Li2MgHgF6 (space group R3)
functional: SCAN+rVV10
formation enthalpy: -2.91 eV/atom

GaAlAsN (space group R3m)
functional: PET-OMat-S (machine-learned potential)
formation enthalpy: -0.31 eV/atom

Ru2Al (space group P-3m1)
functional: LDA
remark: not the ground state; doubtful: it includes the strain energy of another functional's geometry
formation enthalpy: -0.22 eV/atom

ordered Ti2Ga0.5In0.5 (space group P-6m2)
functional: HSE06
formation enthalpy: -0.27 eV/atom

MnPbO3 (space group R-3)
functional: HSE06
remark: doubtful: it relaxed to a cell whose proportions differ from the given one's by over 8%
formation enthalpy: -1.49 eV/atom

Mg4InSn (space group P4/mmm)
functional: LDA
remark: doubtful: it includes the strain energy of another functional's geometry
formation enthalpy: -0.14 eV/atom

Hf4AuC2As (space group P-6m2)
functional: PET-OMat-S (machine-learned potential)
formation enthalpy: -0.88 eV/atom

Mg2YNbO6 (space group R3)
functional: PBEsol
formation enthalpy: -2.99 eV/atom

KNbO3 (potassium niobate) (space group P4mm)
functional: AM05
formation enthalpy: -2.49 eV/atom
experiment: KNbO3 (orthorhombic perovskite, Amm2): formation enthalpy = -1336 kJ/mol (powder, 298 K, oxide melt solution calorimetry with thermochemical cycle)

Al5SbAs4 (space group Immm)
functional: PBEsol
formation enthalpy: -0.17 eV/atom

TeO3 (tellurium trioxide) (space group Pnna)
functional: r2SCAN+D3(BJ)
remark: doubtful: it includes the strain energy of another functional's geometry
formation enthalpy: -0.93 eV/atom
experiment: TeO3 (R-3c): formation enthalpy = -348 kJ/mol (298 K)

MgYSc2O (space group P4/mmm)
functional: MACE-MPA-0 (machine-learned potential)
formation enthalpy: -1.27 eV/atom

Cu2HgGeS2Te2 (space group C2)
functional: optPBE-vdW
formation enthalpy: -0.21 eV/atom

CoPtGe2Si2 (space group R-3m)
functional: PBEsol
formation enthalpy: -0.40 eV/atom

MgZn7S7Se (space group P3m1)
functional: optB88-vdW
remark: doubtful: it includes the strain energy of another functional's geometry
formation enthalpy: -1.01 eV/atom

Lu10CuAu (space group I4/mmm)
functional: r²SCAN
formation enthalpy: -0.15 eV/atom